Computed values

Compound; Symmetry; Case; Functional; Remark; Computed band gap [eV]; observed
SrCaPI; R3m, rhombohedral; -; HSE06; -; 2.4; -
YWN3; P2_1/m, monoclinic; -; B3PW91; -; 2.7; -
Cs4Au3Ag; Pmm2, orthorhombic; -; AM05; -; 0.0; -
Ba2Zn2OSe2F2; I4/mmm, tetragonal; -; HSE06; -; 2.8; -
Pd2InF8; C2/m; +1% uniaxial strain along [010]; HISS; -; 0.0; -
BiAsS3; Pmn2_1, orthorhombic; -; rVV10; -; 1.0; -
Al3GaP2Bi2; C2, monoclinic; -; PBEsol+D3(BJ); -; 0.8; -
anatase-type zirconia; I4_1/amd, tetragonal; -; r2SCAN; -; 4.5; ZrO2 (P21/c): band gap 5.5 eV
HfPt2Cu; P4/mmm, tetragonal; -; LAK; -; 0.0; -
Hg2ZnSSe2; Imm2, orthorhombic; -; LDA; -; 0.0; -
CdZnGe2Bi4; I-4; -; PBEsol; -; 0.0; -
YCd2SbO6; R3, rhombohedral; keeping the YCd2BiO6 lattice; r2SCAN+rVV10; -; 2.2; -
CsVBr6; C2/m, monoclinic; -; DD-r2SCANH; -; 1.5; -
Sc2CdO4; R3m, rhombohedral; keeping the Sc2ZnO4 lattice; LDA; -; 2.4; -
W4Ru; I4/mmm, tetragonal; -; PBEsol+DMFT; -; 0.0; -
SbAs5P6; P31m, trigonal; -; HSE06+D3(BJ); doubtful: it relaxed to a cell whose proportions differ from the given one's by over 8%; 0.0; -
SrRuRhP2; I-4m2; -; HSE03; -; 0.0; -
Ga2AlN3; Imm2, orthorhombic; +2% biaxial strain parallel to (001), zero out-of-plane strain; AM05; -; 2.2; Ga2AlN3 (alloy, P63mc): band gap 4.09 eV (film, photoluminescence peak)
MoSi; P4/nmm; -; HISS; -; 0.0; -
MnZn12; Im-3; on the lattice of MnAl12; HSE06; -; 0.0; -
Ti4Ru; I4/m; on the lattice of Zr4Ru; HSE06; -; 0.0; -
niobium (Nb); -; biaxially strained by +2% in the (001) plane; PBEsol; -; 0.0; unstrained Nb (Im-3m): band gap 0 eV (a metal, no gap)
Ba2ZrGeO6; Fm-3m; on the lattice of Ba2ZrSnO6; HSE06; -; 4.6; -
zirconium carbosulfide MAX phase; -; +3% biaxial strain parallel to (10-10), zero out-of-plane strain; HSE03; -; 0.0; unstrained Zr2CS (211 MAX phase, hexagonal, P63/mmc): band gap 0 eV (metallic, no gap)
Pt2Rh; P-3m1; -; HSE12; -; 0.0; -
TiZr4; R-3m; -; PBEsol; -; 0.0; -
K2OsO2Br3Cl; Fmm2, orthorhombic; -; HSE06; -; 3.2; -
Na2Zn2PAs; P-6m2; -; M06-SX; -; 1.7; -
CaMgSe2; R-3m, rhombohedral; -; HSE06; -; 3.4; -
Rb2ICl; Amm2; -; HSEsol; -; 4.8; -
AgAcPH; P4/nmm; -; PBEsol; -; 0.0; -
bismuth oxyselenide (Bi2O2Se); I4/mmm, tetragonal; -1% uniaxial strain parallel to [100]; HSE06; -; 1.1; -